Calculated properties

Task: estimate the r²SCAN+rVV10 result for CsInTe2 [I4/mcm].
Answer: calculated least direct gap 1.92 eV

Task: estimate the HSE06 result for RbReO4 [I41/a].
Answer: calculated least direct gap 5.82 eV

Task: estimate the r²SCAN+rVV10 result for AlN₃Cl₂ [C2/m].
Answer: calculated least direct gap 4.42 eV

Task: estimate the HSE06 result for Ag3AsBr6 [R-3].
Answer: calculated least direct gap 3.10 eV

Q: What does HSE06 give for Ti₂CdBaO₆ [R3]?
A: The calculated least direct gap is 4.04 eV.

Q: What does HSE06 give for AlSi3As [Cc]?
A: The calculated least direct gap is 1.71 eV, the density is 2.86 g/cm³ and the energy above competing phases is 210 meV/atom.

Q: What does HSE06+D3 give for Bi2TeSe2 [R3m]?
A: The calculated least direct gap is 0.51 eV, the density is 8.12 g/cm³ and the energy above competing phases is -1 meV/atom.
Experimentally, Bi2TeSe2 (skippenite, R-3m) has a density of 7.94 g/cm³ (calculated from X-ray cell). Experimentally, Bi2TeSe2 (alloy, R-3m) has a band gap of 0.25 eV (ARPES at 10-80 K).

Q: What does HSE06 give for cubic TiBaO₃ [Pm-3m]?
A: The calculated least direct gap is 3.33 eV, the density is 6.16 g/cm³ and the energy above competing phases is 12 meV/atom.
In experiments on TiBaO3 (Pm-3m), the band gap is 3.41 eV (thermal gap from high-temperature equilibrium conductivity (above 600 C), conductivity minimum vs PO2) and the density is 6.02 g/cm³ (cubic).

Task: estimate the HSE06 result for LiNdTi2O6 [Pmc21] (remark: 4f levels left out).
Answer: calculated least direct gap 4.81 eV

Q: What does r²SCAN+U give for MnNiTl₂O₆ [R3]?
A: The calculated least direct gap is 0.95 eV and the calculated band gap with spin-orbit coupling is 0.91 eV.

Task: estimate the HSE06 result for LuTeO₃F [P2₁/m].
Answer: calculated least direct gap 4.58 eV

Q: What does HSE06 give for SnAl₂S₄ [I422]?
A: The calculated least direct gap is 2.68 eV.

Task: estimate the HSE06 result for NaInSiO4 [Pnma].
Answer: calculated least direct gap 4.81 eV

Task: estimate the HSE06 result for ordered Sn₀.₅Ge₀.₅Te [R3m].
Answer: calculated least direct gap 0.92 eV

Task: estimate the r²SCAN result for AgRbF₆ [R-3].
Answer: calculated least direct gap 1.95 eV

Q: What does HSE06 give for InLi₂BTe₄ [I-4]?
A: The calculated least direct gap is 2.65 eV.

Q: What does HSE06 give for Cd₂CeO₂F₄ [P-3m1]?
A: The calculated least direct gap is 4.00 eV.

Q: What does HSE06 give for SnHg₂Se₄ [I-42m]?
A: The calculated least direct gap is 1.19 eV and the density is 6.54 g/cm³.
Experiment gives SnHg2Se4 (thiogallate (defect chalcopyrite), I-4) a density of 7.03 g/cm³ (directly measured density).

Q: What does HSE06 give for InSr₂I₄Br [I4/mcm]?
A: The calculated least direct gap is 3.64 eV.

Task: estimate the HSE06 result for Hf₂SmCsO₆ [Pmc2₁] (remark: 4f levels left out).
Answer: calculated least direct gap 5.50 eV

Q: What does HSE06 give for Al₄InCuS₈ [R3m]?
A: The calculated least direct gap is 2.02 eV.

Q: What does HSE06 give for ordered K₁.₅Na₀.₅MoO₄ [C2/c]?
A: The calculated least direct gap is 5.98 eV.

Task: estimate the HSE06 result for HfNa₂Se₃ [P-31m].
Answer: calculated least direct gap 2.66 eV

Q: What does HSE06 give for CdSrO₂ [R-3m]?
A: The calculated least direct gap is 3.66 eV, the density is 6.50 g/cm³ and the energy above competing phases is 23 meV/atom.